First-principles data

## AlN (aluminum nitride) [F-43m, cubic], -2% [001] uniaxial strain
RPBE results
cell volume per atom: 10.7 Å³ per atom
observed: unstrained AlN (P63mc): volume 10.43 Å³/atom (diffraction)

## HfSn4S8Se2 [P3m1]
r2SCAN results
calculated smallest valence-to-conduction band gap at the same k-point: 1.446 eV

## lead tin titanium oxide Pb3Sn2TiO9 [Pm, monoclinic]
PBEsol results
directionally averaged hole effective mass (harmonic mean): 0.813 mₑ

## ordered In0.5Ga0.5Sb [Cm, monoclinic], Cm site ordering, fraction of unlike pairs = 54%
PBEsol results
cell volume per atom: 31.6 Å³ per atom

## lithium copper cobalt oxide Li4CuCoO4 [P2/m, monoclinic], +0.5% (001) biaxial strain
MACE-MPA-0 (machine-learned potential) results
E_strain: 0.309 meV atom⁻¹
⟨σ_∥⟩ (tension positive): 1.031 GPa

## ordered Zr0.5Hf0.5O2 [I-4m2, tetragonal], -1.5% (001) biaxial strain
PBEsol results
cell volume per atom: 13.8 Å³ per atom

## ordered KAl1.5Ga1.5 [R3m, rhombohedral]
PW91 results
cell volume per atom: 24.3 Å³ per atom

## W2SeTe3 [P3m1], at 1.5 GPa
LDA results
cell volume per atom: 22.0 Å³ per atom

## 1:2 ordered perovskite barium magnesium niobate, at a pressure of 5 GPa
r2SCAN results
cell volume per atom: 13.3 Å³ per atom
observed: Ba3MgNb2O9 (P-3m1) at ambient pressure: volume 13.64 Å³/atom (diffraction)

## B2 MnZn [Pm-3m], -1.6% biaxial strain in the (001) plane
PBE results
net magnetization: 0.00 μB per atom

## PbF2 (lead fluoride) [Fm-3m, cubic], -2.4% (001) biaxial strain
PBEsol results
remark: doubtful
directionally averaged hole effective mass (harmonic mean): 3.211 mₑ

## 3R-MoSSe, -1% [11-20] uniaxial strain
HSE06@PBE results
calculated smallest valence-to-conduction band gap at the same k-point: 2.212 eV

## ordered Ba0.5Sr0.5O [P4/mmm, tetragonal], at a pressure of 6 GPa
HSE06@PBE results
calculated E_gap: 3.45 eV

## titanium tungsten chromium boride Ti2WCr2B5 [R-3m, rhombohedral]
PBE results
net magnetization: 0.02 μB per atom

## Hf3S4Se2 [P-3m1, trigonal]
r2SCAN results
remark: doubtful: it includes the strain energy of another functional's geometry
formation energy: -1.73 eV atom⁻¹

## SiO2 (silica) [C2/c, monoclinic]
PBEsol results
cell volume per atom: 15.2 Å³ per atom
observed: volume 17.22 Å³/atom (diffraction)

## cobalt vanadium silicide Co3V2Si4 [P-3m1, trigonal]
r2SCAN results
DOS near E_F (about ±0.2 eV): 0.289 states/eV per atom

## RuOCl2, sheet
PBE results
lowest optical phonon frequency at Γ (imaginary shown as negative): 130.7 1/cm

## Rb2AgBiCl6 [Fm-3m]
PBE0@PBE results
calculated E_gap: 3.55 eV

## sodium palladium carbide Na2PdC2 [P-3m1, trigonal], -1.2% (0001) biaxial strain
PET-OMat-S (machine-learned potential) results
E_strain: 1.231 meV atom⁻¹
⟨σ_∥⟩ (tension positive): -0.907 GPa

## intermetallic NaPb3 [Pm-3m, cubic]
AM05 results
remark: doubtful
Fermi velocity averaged over the Fermi surface: 5.961 10⁵ m/s

## titanium vanadium oxide TiVO4 [Cmmm, orthorhombic], +1% uniaxial deformation along [001], cell otherwise fixed
PBEsol results
calculated E_gap: 0.00 eV

## NiCo2SiGe [P-6m2, hexagonal], +1.5% (0001) biaxial strain
PBE results
DOS near E_F (about ±0.2 eV): 0.977 states/eV per atom
E_strain: 6.906 meV atom⁻¹
⟨σ_∥⟩ (tension positive): 5.667 GPa

## PbZn5S3Se3 [P3m1]
PBE results
directionally averaged hole effective mass (harmonic mean): 0.476 mₑ